TiAlO3 in R3c by HSE → largest single-site spin moment (m_max) 0.917 Bohr magnetons
ZrAl2BaO6 in P2_1/m, #11 by MACE-MPA-0 (machine-learned potential) → frequency of the lowest Γ-point optical mode (negative values denote imaginary frequencies) -216.8 1/cm
Ti4SeS7, two-dimensional crystal, uniaxial strain of +1.5% parallel to the shortest primitive vector by GGA-PBEsol (remark: doubtful: the cells may differ in a second way, such as a distortion that only some of them made, so their differences needn't come from the stated change) → energy relative to the unstrained structure 0.883 meV atom⁻¹, uniaxial stress (tension positive) 0.935 N/m
FeMn3La4Si4 in Pmm2, #25 by MACE-MPA-0 (machine-learned potential) → enthalpy of formation -0.55 eV atom⁻¹
2H-AlCuO2 by GGA-PBEsol → theoretical bandgap 1.97 eV
CdZnS2 in P-4m2, at 4.5 GPa by PBE+D3 → average volume per atom 21.1 Å³ per atom
YHF2 in P4/mmm by GGA-PBEsol → theoretical bandgap 3.91 eV
Ga4SbP3As2 in Cm, #8 by PBE0@PBE → theoretical bandgap 1.12 eV
ZnSiAsSb in R3m, #160, biaxially strained by -0.5% in the (0001) plane by GGA-PBE → density of states within about 0.2 eV of the Fermi energy 0.346 states/eV per atom, avg. Fermi velocity v_F 4.359 10⁵ m/s, energy relative to the unstrained structure 0.552 meV atom⁻¹, mean in-plane stress σ_∥ (positive = tensile) -0.538 GPa
W3TaS4Se4 in P3m1, #156, +1.2% [1-100]/[11-20] shear strain by GFN1-xTB (tight binding) → theoretical bandgap 0.00 eV
Ge3Si3N8 in Imm2, #44, biaxially strained by +1.5% in the (100) plane by r²SCAN → lattice parameter a 5.602 angstrom, unit cell dimension b 5.739 angstrom, length of lattice vector c 8.100 angstrom, ρ 5.282 g/cm³, mean nearest-neighbour distance 1.869 angstrom, shortest bond length from Si to its first coordination sphere 1.795 angstrom
Mo3CrN4 in P2/m, +2% biaxial strain in the (001) plane by revPBE (remark: doubtful) → density of states within about 0.2 eV of the Fermi energy 0.539 states/eV per atom
Cs2LiVS4 in Fddd by GLLB-SC → effective mass of electrons 1.81 m_0
PbGe5C6 in P3m1, #156, keeping the PbSi5C6 lattice by PBEsol+D3 → effective mass of electrons 0.40 m_0
CuLiF2 in P4/mmm, #123 by GGA-PBE → enthalpy of formation -1.78 eV atom⁻¹
NaGaSe2 in P-6m2 by revPBE+D3(BJ) (remark: doubtful: the cell isn't fully relaxed) → enthalpy of formation -0.25 eV atom⁻¹
laitakarite (Bi4Se3) in R-3m by PBE+D3 → theoretical bandgap 0.00 eV
anatase TiO2 in I41/amd, +1% uniaxial strain along [110] by GGA-PBEsol → energy relative to the unstrained structure 0.586 meV atom⁻¹, σ (uniaxial, tension positive) 1.666 GPa
cobalt blue (Al2CoO4), under uniaxial strain of -2.4% in the [110] direction by LDA → average volume per atom 9.1 Å³ per atom
CaLiN in Pnma, #62, biaxially strained by -2% in the (001) plane by GGA-PBEsol → largest Li–ligand distance in the first coordination shell 2.125 angstrom, strain along the (001) plane normal 1.536 %
SbNbSe4 in Cmmm, #65, keeping the SbNbS4 lattice by GGA-PBEsol → theoretical bandgap 0.00 eV
GaBiSe2Te in P3m1, #156, at 1 gigapascals by rev-vdW-DF2 → average volume per atom 26.4 Å³ per atom
wurtzite AlN in P63mc, +3.6% biaxial strain in the (0001) plane by MEAM (force field) → energy relative to the unstrained structure 24.22 meV atom⁻¹, mean in-plane stress σ_∥ (positive = tensile) 9.248 GPa
Ga2NP in P-3m1, at 4.5 GPa by rVV10 → density of states within about 0.2 eV of the Fermi energy 0.266 states/eV per atom
BiCu in R-3m, #166 by GGA-PBE → density of states within about 0.2 eV of the Fermi energy 0.469 states/eV per atom, avg. Fermi velocity v_F 11.75 10⁵ m/s
Nb3Zr3C4 in P3m1, #156 by PET-OMAD-S (machine-learned potential) → frequency of the lowest Γ-point optical mode (negative values denote imaginary frequencies) -42.32 1/cm
NiCo3Si8 in Cmmm, #65, at 5 gigapascals by GGA-PBEsol → average volume per atom 12.3 Å³ per atom
GaInN2 in P3m1, #156, under uniaxial strain of -1.2% in the [0001] direction by HSE06@PBE → theoretical bandgap 1.42 eV [experiment: In0.5Ga0.5N (alloy, wurtzite, P63mc): band gap = 1.75 eV (film, 295 K, optical absorption)]
MgCd2HgTe4 in Cm, +2.4% uniaxial strain along [001] by GGA-PBEsol → average volume per atom 34.1 Å³ per atom
Sc6YN7 in R-3m, #166, biaxially strained by -1% in the (0001) plane by GGA-PBEsol → density of states within about 0.4 eV of the Fermi energy 0.045 states/eV per atom, energy relative to the unstrained structure 3.623 meV atom⁻¹, mean in-plane stress σ_∥ (positive = tensile) -4.834 GPa
Al3YO6 in R3, #146, keeping the InAl3O6 lattice by GGA-PBE → effective mass of electrons 0.46 m_0
HgSr3 in Fm-3m, #225, keeping the Sr3In lattice by GGA-PBE → mean nearest-neighbour distance 3.750 angstrom, average Hg-site bond length (8 nearest neighbors) 3.750 angstrom